DFT results

compound  symmetry  method  remark  formation energy per atom [eV per atom]  expt.
zinc-blende Si0.5Ge0.5  -  PBEsol  doubtful: it includes the strain energy of another functional's geometry  0.0  -
AgSn2  I4/mmm  PET-MAD-S 1.6 (machine-learned potential)  -  0.1  -
Ta2TiVC4  Pmmm  LAK  doubtful: it includes the strain energy of another functional's geometry  -0.7  -
WSnS4  Cmmm  PBEsol  -  -0.3  -
NiAsSe  Immm  LAK  doubtful: it includes the strain energy of another functional's geometry  0.1  -
CoVSi4  R-3m  PET-OMat-S (machine-learned potential)  -  -0.3  -
Hf3Nb2Se8Te2  P3m1  LDA  doubtful: it includes the strain energy of another functional's geometry  -1.0  -
Cd3STe2  P-3m1  PBEsol  doubtful: it includes the strain energy of another functional's geometry  -0.3  -
Ni8GeSi7  Pm  SevenNet-0 (machine-learned potential)  -  -0.5  -
AgCu2Bi  F-43m  r2SCAN  -  0.4  -
IrPt2NiSi4  Pm  LDA  doubtful: it includes the strain energy of another functional's geometry  -0.7  -
Ti2PdPtSi4  Pm  PBEsol  -  -0.6  -
Cd5SSe2Te2  Imm2  PBEsol  -  -0.4  -
Pb4ZrO6  R-3c  SevenNet-l3i5 (machine-learned potential)  -  -1.5  -
Ba3ZrTi2Se9  P4mm  PBEsol  -  -1.5  -
berlinite (aluminum orthophosphate)  P3121  LAK  doubtful: it includes the strain energy of another functional's geometry  -2.9  formation enthalpy = -1734 kJ/mol, or -2.995 eV/atom (298.15 K, HF solution calorimetry of Juza et al.)